A free-standing 2D crystal of tin copper oxide SnCuO₂ (P4mm) (1 layer thick) was studied in PBE+D3(BJ), where its cleavage energy equals 0.36 J/m². Al at the B position in a sheet of BN (boron nitride) (1 in every 16 substituted) was studied in DFT-HSE06 (remark: doubtful), where its electron affinity equals 1.72 eV. Measurements on ClFeO3Sr2 (P4/nmm) find an ordered moment of 3.929 μB (for Fe, 4 K, neutron powder diffraction). Within SCAN, ClFeO₃Sr₂ (P4/nmm) is found to have a largest spin moment on one atom of 3.936 μB. The (100) surface of Ni2InSb (Pmn21) (5.7 Å film) was studied in DFT-PBE, where its density of states within about 0.2 eV of the Fermi level equals 0.614 states/eV per atom. Within DFT-PBEsol, a neutral vacancy on the B sublattice (site 1 of 3) in B₁₂LaPb (P4/mmm) (periodic cell with 28 atoms) is found to have a mean outward shift of the defect site's first shell of neighbours of 0.030 Å and a largest shift of a host atom of 0.234 Å. A free-standing 2D crystal of HSi₃ was studied in DFT-HSE06, where its ionization potential equals 5.23 eV. HfTiMo2Si4 (C2/m) was studied in PET-OMat-S (machine-learned potential), where its lowest optical phonon at the zone centre (negative if imaginary) equals 37.80 cm⁻¹. GeSiTi (Fdd2) was studied in DFT-PBEsol, where its energy of formation equals -0.57 eV per atom. Within DFT-PBE, the barium copper bismuth oxide BaCu₂Bi₂O₈ (R3̄) is found to have a volume of 15.8 Å³ per atom. Within PET-OMAD-S (machine-learned potential), GeSc₂Se₂Te₂ (Imm2) is found to have a volume of 25.4 Å³ per atom. Within PBE+D3(BJ), a free-standing 2D crystal of PtS₂Se₂Sn (Pm) (N = 3 layers) (remark: doubtful) is found to have an electron affinity of 4.45 eV. In the lab, Ge (Fd-3m) shows a bulk modulus of 77 GPa (experimental reference value). Ge (germanium) was studied in DFT-PBE, where its bulk modulus equals 60 GPa. Within DFT-PBE, a (100)-oriented surface of PtCdPb intermetallic (P4/nmm) (14.2 Å thick film) (remark: doubtful: the k-mesh, or the interpolation on it, may be too coarse) is found to have a density of states at the Fermi level of 0.481 states/eV per atom. In the lab, bulk CsI (B2 (CsCl-type), Pm-3m) shows a band gap of 6.3 eV. Within DFT-HSE06, a (001)-oriented surface of CsI (cesium iodide) (Fm3̄m) (11.4 Å thick film) is found to have a computed smallest direct gap of 4.905 eV. Within MACE-MPA-0 (machine-learned potential), a (112̄0)-oriented surface of 2H-barium manganite (P6₃/mmc) (11.5 Å thick film) (remark: not the ground state) is found to have a surface energy of 0.84 J/m². As measured, undoped InS (orthorhombic, Pnnm) has a band gap of 1.9 eV. Within DFT (LDA), a neutral vacancy on the In sublattice (site 2 of 2) in InS (indium monosulfide) (R3m) (periodic cell with 28 atoms) is found to have a computed widest gap near the Fermi level of 0.916 eV and a computed gap between filled and empty levels of 0.000 eV. Within DFT-r2SCAN, a (112̄0)-oriented surface of cadmium zinc selenide CdZnSe₂ (R3m) (4.1 Å thick film) is found to have an ionization potential of 6.05 eV. Measurements on SrSi (Cmcm) find a = 4.83, b = 11.33, c = 4.04 Å (diffraction, on the paper's own axes) and a density of 3.39 g/cm³ (CrB type (CaSi isotype), single crystal). CrB-type strontium monosilicide was studied in DFT-PBE, where its lattice constant a equals 4.816 Å, its lattice constant b equals 11.40 Å, its lattice constant c equals 4.048 Å, its density equals 3.459 g/cm³, its mean distance to the nearest neighbour equals 2.877 Å and its shortest distance between two atoms equals 2.493 Å. Zr at the Hf position (next to 2 C and 4 N) in CHf₄N₃ (Cmmm) (doped with 12.5% zirconium) was studied in r2SCAN+rVV10, where its density of states within about 0.4 eV of the Fermi level equals 0.247 states/eV per atom. Within DFT-PBE, a (010)-oriented surface of GeNi₂Si (Pmc2₁) (11.3 Å thick film) is found to have a work function of 4.07 eV. Within DFT-PBE, a neutral N self-interstitial in CN₂Nb₂Ti (I4mm) (periodic cell with 30 atoms) is found to have a density of states within about 0.4 eV of the Fermi level of 0.396 states/eV per atom. Within MACE-MPA-0 (machine-learned potential), Hf substituting for Ti in ZrTiN2 (R-3m) (1 in 7) is found to have a substitution energy of -0.33 eV. Within LDA (VWN), a (001) slab of Fe (iron) (thickness ~9 Å, Co replacing the outermost Fe atoms) is found to have a density of states within about 0.2 eV of the Fermi level of 1.544 states/eV per atom, a spin polarisation near the Fermi level of -62.28 % and a largest spin moment on one atom of 2.447 μB. Within PBE+D3(BJ), NbPt₂SSe₇Ta (Pm) is found to have a density of 8.455 g/cm³, a mean distance to the nearest neighbour of 2.503 Å, a lattice constant a of 6.036 Å, a lattice constant b of 3.546 Å, a lattice constant c of 11.46 Å and a β of the conventional cell of 90.92 °.